Computed values

1. InSbSe3, sheet: LDA E_vac − E_F 5.3 eV
2. S3 Se1 Zn4(112̄0) slab (P3m1), 3.8 Å film: HSE06@PBE theoretical direct band gap 4.221 eV
3. In2 N5 Sc2 Y1(010) slab (Immm), 4.7 Å film: PBE electron affinity (EA) 3.0 eV
4. FeB-type HfSi(100) slab, 10.3 Å film: PBE average nearest-neighbour interatomic distance 2.562 Å, film thickness t from the outermost nuclear positions 8.695 Å, shortest interatomic contact 2.442 Å
5. InAlSb2 (P3m1), (11-20) surface, 8.9 Å film: HSE06@PBE theoretical direct band gap 1.850 eV
6. α-TiPt: PBE average volume per atom 16 Å³ per atom [experiment: TiPt (Pm-3m): volume = 16.26 Å³/atom (diffraction)]
7. Bi1 S1 Sc3 Se2 Te3, nanosheet: PBE+SOC (remark: doubtful) ionization potential (IP) 5.7 eV
8. Al1 As2 Au1 Pt10 (Pmmm): PET-MAD-S 1.6 (machine-learned potential) heat of formation -0.3 eV atom⁻¹
9. C4 Hf1 Mo1 Zr2(010) slab (Cm), 4.9 Å film: PET-OMAD-S (machine-learned potential) specific surface energy 3.3 J/m²
10. Co₂CrSi Heusler alloy, Ga at the Si position, 1 in 8: PBE (remark: doubtful: the average over energy may be far from the value at the Fermi level itself, and can even change the other way) spin polarization ratio near the Fermi energy 84.41 %
11. hexagonal close-packed Ir: SevenNet-l3i5 (machine-learned potential) average volume per atom 15 Å³ per atom [experiment: Ir (Fm-3m): volume = 14.15 Å³/atom (diffraction)]
12. Ba1 Nb2 O6 Sr1 (P4/mmm), neutral Ba-on-Nb antisite, 30-atom cell: PBE DOS within ~0.4 eV of E_F 0.199 states/eV per atom
13. Ge1 Hf1 Si3 Ti3 (Pm): PET-OMAD-S (machine-learned potential) average volume per atom 15 Å³ per atom
14. Hf1 N2 V1(112̄0) slab (P6̄m2), 3.6 Å film: PBEsol (remark: doubtful) largest on-site spin moment 0.921 μB
15. Ir1 Ru1(101̄0) slab (P3̄m1), 9.4 Å film: PBEsol average nearest-neighbour interatomic distance 2.605 Å, film thickness t from the outermost nuclear positions 7.582 Å, shortest interatomic contact 2.573 Å
16. Al1 Ga5 S3 Se3, neutral missing Ga atom (next to 1 Al, 2 S and 1 Se) in a sheet, 36-atom cell: PBEsol (remark: doubtful) E_vac − E_F 5.7 eV
17. MgMnO₃ ilmenite, Sn at the Mg position, 1 in 8: LDA net spin magnetisation per cell 1.999 μB, largest on-site spin moment 3.010 μB
18. Mg1 O6 Zn5(100) slab (C2), 14.5 Å film: PBEsol specific surface energy 1.1 J/m²
19. Al4P2AsSb (P1), neutral As-on-P antisite (site 2 of 2), 32-atom cell: HSE06@PBE theoretical width of the largest electronic gap close to E_F 1.417 eV, theoretical energy gap between occupied and unoccupied states 1.417 eV
20. t-ZrO₂, neutral Zr self-interstitial, 48-atom cell, O-rich: PW91 (remark: doubtful: it includes the strain energy of another functional's geometry) energy of formation 13.9 eV
21. HgMgSeTe (R3m): r2SCAN+D4 theoretical direct band gap 0.602 eV
22. Mn1 O4 V1 (Cmmm), neutral Mn-on-vanadium antisite, 24-atom cell, from the pure elements: PBEsol energy of formation 2.3 eV
23. Pb6 S5 Se1 (P3̄m1): PBEsol lattice parameter along the a axis 4.189 Å, c-axis length 20.54 Å, crystallographic density D_x 7.885 g/cm3, average nearest-neighbour interatomic distance 2.956 Å, shortest interatomic contact 2.948 Å
24. S1 Se1 W1 (P3̄m1), neutral missing S atom, 24-atom cell: PBE0@PBE theoretical width of the largest electronic gap close to E_F 1.570 eV, theoretical energy gap between occupied and unoccupied states 1.570 eV [experiment: S1 Se1 W1 (P3m1): optical gap = 1.9 eV (film, 1 layer, 0 K, photoluminescence)]
25. w-BN (P63mc), (10-10) surface, 4.4 Å film: HSE06 electron affinity (EA) 0.9 eV [experiment: BN (cubic, F-43m): electron affinity = -0.3 eV]
26. matlockite-type SrFBr (P4/nmm): PBEsol theoretical bandgap energy 5.0 eV
27. Ag (Fm-3m): EAM (force field) Hill shear modulus 29.67 GPa, isotropic Young's modulus in the Voigt–Reuss–Hill (VRH) scheme 81.30 GPa, second-order elastic constant C11 124.3 GPa, second-order elastic constant C12 94.06 GPa, second-order elastic constant C44 46.47 GPa, Voigt-Reuss-Hill Poisson ratio ν_VRH 0.370 [experiment: shear modulus = 30.3 GPa (fcc), Young's modulus = 75.8 GPa (fcc), C11 = 124 GPa (single crystal, 300 K), C12 = 90 GPa (fcc, single crystal), C44 = 46.12 GPa (single crystal, 293 K, adiabatic), Poisson's ratio = 0.38 (bulk)]
28. Ge1 Si1 Ti1 Zr1 (Pm), Al at the Si position (next to 2 Ge, 4 Ti and 3 Zr), 25% Al: PBEsol lattice parameter along the a axis 5.227 Å, b 3.738 Å, c-axis length 13.67 Å, mean dopant–neighbour distance over the 9 closest atoms 2.707 Å, lattice volume change on a per-atom basis 1.376 %
29. Ga1 In2 Te3 (P3̄m1), I at the Te position (next to 6 In), 1 in 12: r2SCAN lattice parameter along the a axis 4.362 Å, c-axis length 10.70 Å, mean dopant–neighbour distance over the 6 closest atoms 3.275 Å, lattice volume change on a per-atom basis 2.414 %
30. LiNbO3-type ZnSnO3 (R3c): SevenNet-l3i5 (machine-learned potential) heat of formation -1.5 eV atom⁻¹
31. Hg2 Mg1 (I4/mmm): PBE average volume per atom 23 Å³ per atom [experiment: volume = 21.60 Å³/atom (diffraction)]
32. Bi2GaAlO6 (R3), Ti substituting for Bi (site 1 of 2), 1 in 8: MACE-MPA-0+D3(BJ) (machine-learned potential) substitutional energy -3.0 eV